Simulation summary

- ordered Ga0.75In0.25N (No. 156): DFT-HSE06 calculated smallest direct gap 1.863 eV [experiment: Ga0.75In0.25N (alloy, P63mc): band gap = 2.55 eV (film, 105 nm, 295 K, optical transmission)]
- Ga2 In1 P2 Sb1 (No. 119), on the lattice of InGa2As2Sb: DFT-HSE06 calculated smallest direct gap 0.594 eV
- Al2AsP (P-4m2), -1.5% uniaxial strain along [110], other dimensions held: DFT-HSE06 calculated smallest direct gap 2.202 eV
- RuTe2 (Pa-3), +2% biaxial strain in the (001) plane: DFT-r2SCAN calculated smallest direct gap 0.521 eV
- Sb2 Se1 Te2, atomically thin sheet: DFT (LDA) calculated smallest direct gap 0.890 eV
- B1 magnesium oxide: DFT-HSE06 calculated smallest direct gap 6.417 eV [experiment: band gap = 7.8 eV (magnesia)]
- Bi2 Ge1 Te4, atomically thin sheet: DFT-HSE06 calculated smallest direct gap 1.565 eV
- K2TaNbO6 (P4mm), +2% biaxial strain in the (001) plane: DFT-PBE calculated smallest direct gap 2.142 eV
- Ge5 Si5 Sn2 (No. 1): DFT-r2SCAN calculated smallest direct gap 0.282 eV
- CdGeI6, sheet, -0.8% biaxial strain in its plane: DFT-PBE calculated smallest direct gap 0.276 eV
- CaF2 (Fm-3m), -1% uniaxial strain along [001]: TASK calculated smallest direct gap 10.20 eV [experiment: unstrained CaF2 (fluorite, Fm-3m): smallest direct gap = 11.7 eV (single crystal, Γ15-Γ1 interband transition, above exciton peak, reflection spectra)]
- ordered Mg0.25Cd0.75F2 (No. 71): DFT-r2SCAN calculated smallest direct gap 4.192 eV